In the lab, Al2S3 (wurtzite) shows a band gap of 4.1 eV (298 K). r²SCAN predicts that aluminum sulfide (Al₂S₃) (space group Pna2₁) has a calculated band gap of 2.3 eV.
As measured, Fe0.5Ni0.5 (alloy, Fm-3m) has a saturation moment per atom of 1.65 μB (magnetisation). HSE06 predicts that FeNi (space group Pm3̄m) has a magnetization M of 2.1 μB per atom.
PBEsol predicts that Ga8PAs4Sb3 (space group R3m) has an atomic volume of 25 Å^3/atom.
r2SCAN+D3(BJ)-ATM predicts that ScAgCu2F8 (space group I-4) (+2.4% biaxial strain in the (001) plane) has a magnetization M of 0.2 μB per atom.